We ran DFT (PBEsol) on the lithium iron oxide Li$_{2}$FeO$_{3}$ (space group C2/m) (biaxial ε$_{∥}$ = +1%, (001) plane) (remark: doubtful: the average over energy may be far from the value at the Fermi level itself, and can even change the other way) and found that its degree of spin polarisation around E$_{F}$ is -99.49 %.
We ran PBE+D3(BJ) on α-tin(II) oxide and found that its mean atomic volume is 17 A^3/atom. In experiments on it, the volume is 17.46 Å³/atom (diffraction).
We ran mBJ on the indium aluminum arsenide In$_{3}$AlAs$_{4}$ (space group Amm2) and found that its calculated smallest direct gap is 0.740 eV.
We ran DFT (PBE) on GePb$_{3}$Sn$_{2}$ (space group P3m1) (at 4 GPa) and found that its calculated bandgap is 0.0 eV.